Calculated properties

Q: What does DFT (r2SCAN) give for Si3C in R3m (-3% uniaxial strain along [0001])?
A: The near-Fermi-level density of states (DOS, window half-width ≈ 0.2 eV) is 0.131 states/eV per atom and the σ_uniaxial (tensile > 0) is -9.048 GPa.

Q: What does optB88-vdW give for HfTi4N5 in Immm (at 4 GPa)?
A: The near-Fermi-level density of states (DOS, window half-width ≈ 0.2 eV) is 0.419 states/eV per atom.

Q: What does DFT-PBE give for TaReTe4 in P-6m2?
A: The near-Fermi-level density of states (DOS, window half-width ≈ 0.2 eV) is 0.802 states/eV per atom.

Task: estimate the DFT-PBEsol result for FePdNi6 in P4/mmm (+3% biaxial strain in the (001) plane).
Answer: near-Fermi-level density of states (DOS, window half-width ≈ 0.2 eV) 1.186 states/eV per atom, spin polarization near EF -68.13 %, maximum atom-resolved spin moment 2.797 Bohr magnetons, strain energy per atom 13.79 meV atom⁻¹ and average in-plane stress (tensile positive) 6.396 GPa

Q: What does revTPSS give for GeSi3C3Sn in P3m1 (+1.6% uniaxial strain along [11-20])?
A: The near-Fermi-level density of states (DOS, window half-width ≈ 0.2 eV) is 0.125 states/eV per atom.

Task: estimate the DFT-PBEsol result for FeMn in Pm-3m (at 10 GPa).
Answer: near-Fermi-level density of states (DOS, window half-width ≈ 0.2 eV) 1.058 states/eV per atom, average vF 3.287 10⁵ m/s and spin polarization near EF 47.26 %

Task: estimate the PBEsol+U result for WTiO4 in I-4m2 (-1% biaxial strain in the (001) plane).
Answer: near-Fermi-level density of states (DOS, window half-width ≈ 0.2 eV) 0.294 states/eV per atom, strain energy per atom 5.493 meV atom⁻¹ and average in-plane stress (tensile positive) -7.772 GPa

Task: estimate the DFT (r2SCAN) result for zinc germanium nitride in P-6m2.
Answer: near-Fermi-level density of states (DOS, window half-width ≈ 0.2 eV) 0.352 states/eV per atom and average vF 3.454 10⁵ m/s

Task: estimate the DFT-PBEsol result for AuPdIn in P6_3/mmc (on the lattice of AuCuIn).
Answer: near-Fermi-level density of states (DOS, window half-width ≈ 0.2 eV) 0.314 states/eV per atom

Q: What does DFT-PBE give for hexagonal iron telluride?
A: The near-Fermi-level density of states (DOS, window half-width ≈ 0.2 eV) is 1.001 states/eV per atom, the average vF is 2.686 10⁵ m/s, the spin polarization near EF is -34.32 % and the maximum atom-resolved spin moment is 1.929 Bohr magnetons.
In experiments on FeTe (P4/nmm), the ordered moment is 2 μB (for Fe, approximate value, slight excess Fe, neutron diffraction).

Q: What does rev-vdW-DF2 give for TiNbN2 in R-3m?
A: The near-Fermi-level density of states (DOS, window half-width ≈ 0.2 eV) is 0.431 states/eV per atom, the average vF is 7.065 10⁵ m/s and the ΔE relative to Pmm2 is -123.3 meV atom⁻¹.

Task: estimate the DFT (r2SCAN) result for InGa2NAs2 in P3m1.
Answer: near-Fermi-level density of states (DOS, window half-width ≈ 0.2 eV) 0.124 states/eV per atom, GH 14.83 GPa, modulus of elasticity (Hill average) 41.81 GPa, elastic stiffness constant C11 86.94 GPa, elastic stiffness constant C12 82.06 GPa and elastic stiffness constant C13 48.00 GPa

Q: What does DFT-PBE give for TaNb2C3 in P-3m1?
A: The near-Fermi-level density of states (DOS, window half-width ≈ 0.2 eV) is 0.344 states/eV per atom.

Task: estimate the DFT-PBEsol result for CdNi3O4 in Pm-3m (+0.5% uniaxial strain along [111]) (remark: doubtful).
Answer: near-Fermi-level density of states (DOS, window half-width ≈ 0.2 eV) 0.845 states/eV per atom, spin polarization near EF -13.84 %, maximum atom-resolved spin moment 0.440 Bohr magnetons and strain energy per atom 0.058 meV atom⁻¹

Task: estimate the WC result for MnZn3 in Pm-3m (remark: not the ground state).
Answer: near-Fermi-level density of states (DOS, window half-width ≈ 0.2 eV) 0.556 states/eV per atom, average vF 4.627 10⁵ m/s, spin polarization near EF -12.26 % and maximum atom-resolved spin moment 2.558 Bohr magnetons
Measurements on MnZn3 (α) find an ordered moment of 2.5 μB (for Mn, neutron diffraction).

Q: What does DFT-PBE give for Cd2SbCl in P3m1?
A: The near-Fermi-level density of states (DOS, window half-width ≈ 0.2 eV) is 0.227 states/eV per atom and the average vF is 6.304 10⁵ m/s.

Task: estimate the DFT-PBE result for ZrTi3Si4 in Pm (-1.2% biaxial strain in the (100) plane).
Answer: near-Fermi-level density of states (DOS, window half-width ≈ 0.2 eV) 0.312 states/eV per atom, strain energy per atom 4.514 meV atom⁻¹ and average in-plane stress (tensile positive) -3.887 GPa

Q: What does SCAN give for Ni3Hg2Ga in P4/mmm?
A: The near-Fermi-level density of states (DOS, window half-width ≈ 0.2 eV) is 0.552 states/eV per atom.

Task: estimate the rev-vdW-DF2 result for HfPtSe2Te2 in P3m1.
Answer: near-Fermi-level density of states (DOS, window half-width ≈ 0.2 eV) 0.145 states/eV per atom

Q: What does PW91 give for Ti3Co2NiSi3 in Amm2?
A: The near-Fermi-level density of states (DOS, window half-width ≈ 0.2 eV) is 0.745 states/eV per atom.

Q: What does DFT-PBEsol give for Heusler TiCo2Sn in Fm-3m (remark: doubtful)?
A: The near-Fermi-level density of states (DOS, window half-width ≈ 0.2 eV) is 0.412 states/eV per atom and the spin polarization near EF is 36.35 %.

Q: What does WC give for TaNbN2 in P3m1?
A: The near-Fermi-level density of states (DOS, window half-width ≈ 0.2 eV) is 0.248 states/eV per atom and the average vF is 3.372 10⁵ m/s.

Task: estimate the DFT-PBEsol result for Pd4SiGe3 in Pm.
Answer: near-Fermi-level density of states (DOS, window half-width ≈ 0.2 eV) 0.246 states/eV per atom

Task: estimate the DFT-PBEsol result for In2BSb3 in I-4m2.
Answer: near-Fermi-level density of states (DOS, window half-width ≈ 0.2 eV) 0.143 states/eV per atom, GH 22.61 GPa, modulus of elasticity (Hill average) 59.57 GPa, elastic stiffness constant C11 79.50 GPa, elastic stiffness constant C12 37.96 GPa and elastic stiffness constant C13 41.95 GPa

Task: estimate the DFT (LDA) result for CoSb in P63/mmc (on the lattice of CoAs).
Answer: near-Fermi-level density of states (DOS, window half-width ≈ 0.2 eV) 0.429 states/eV per atom, average vF 6.915 10⁵ m/s and maximum atom-resolved spin moment 0.000 Bohr magnetons

Q: What does vdW-DF-C09 give for vanadyl molybdate in Amm2?
A: The near-Fermi-level density of states (DOS, window half-width ≈ 0.2 eV) is 0.399 states/eV per atom, the spin polarization near EF is 56.35 % and the maximum atom-resolved spin moment is 0.369 Bohr magnetons.
Experimentally, VMoO5 (P4/n) has an ordered moment of 0.41 μB (for V, 2 K, neutron powder diffraction).

Q: What does DFT (r2SCAN) give for W3Re in R-3m?
A: The near-Fermi-level density of states (DOS, window half-width ≈ 0.2 eV) is 0.631 states/eV per atom and the average vF is 7.074 10⁵ m/s.

Q: What does DFT-PBEsol give for Co3Cu3Sn2 in Pmm2 (-2.4% uniaxial strain along [100])?
A: The near-Fermi-level density of states (DOS, window half-width ≈ 0.2 eV) is 0.845 states/eV per atom, the spin polarization near EF is -37.98 %, the maximum atom-resolved spin moment is 0.940 Bohr magnetons, the strain energy per atom is 4.387 meV atom⁻¹ and the σ_uniaxial (tensile > 0) is -4.657 GPa.

Q: What does DFT (r2SCAN) give for Ba2RuNbO6 in P4/mmm (+3% biaxial strain in the (001) plane)?
A: The near-Fermi-level density of states (DOS, window half-width ≈ 0.2 eV) is 0.246 states/eV per atom, the spin polarization near EF is -67.24 % and the maximum atom-resolved spin moment is 1.045 Bohr magnetons.

Q: What does LAK give for ZrNbO4 in P-4m2?
A: The near-Fermi-level density of states (DOS, window half-width ≈ 0.2 eV) is 0.659 states/eV per atom.

Task: estimate the DFT-PBE result for beta-LiAl in Fd-3m.
Answer: near-Fermi-level density of states (DOS, window half-width ≈ 0.2 eV) 0.173 states/eV per atom and average vF 5.640 10⁵ m/s

Q: What does DFT (LDA) give for chromium nitride in P6_3/mmc?
A: The near-Fermi-level density of states (DOS, window half-width ≈ 0.2 eV) is 0.705 states/eV per atom.